PBE gives InCuPt$_2$ [P4/mmm, tetragonal] (+2% [100] uniaxial strain) a volume of 16.0 Å³/atom. SevenNet-0 (machine-learned potential) gives Zn$_3$Cd$_2$S$_3$Se$_2$ [R3m, rhombohedral] (biaxial ε$_∥$ = +0.8%, (0001) plane) a volume of 24.2 Å³/atom. PBEsol predicts that MgB2H8 [P42nm] (-0.5% biaxial strain in the (100) plane) has a volume of 8.4 Å³/atom. r2SCAN gives Nb$_3$Zr$_2$C$_2$N$_3$ [R3m, rhombohedral] (under 6 GPa pressure) a volume of 11.3 Å³/atom. PBEsol predicts that TiHfSnPbO$_6$ [F-43m, cubic] has a volume of 12.8 Å³/atom. PBE predicts that WLa$_2$S$_6$ [R-3, rhombohedral] (under 3 GPa pressure) has a volume of 21.3 Å³/atom. PET-OMAD-S+D3(BJ) (machine-learned potential) gives AlLaO$_3$ [Imma, orthorhombic] (under 4.5 GPa pressure) a volume of 10.5 Å³/atom. Experiment gives AlLaO3 (Pm-3m) at ambient pressure a volume of 11.08 Å³/atom (diffraction). MEAM (force field) predicts that Al$_5$Mg$_2$ [I4/mmm, tetragonal] (-2.4% [110] uniaxial strain) has a volume of 18.2 Å³/atom.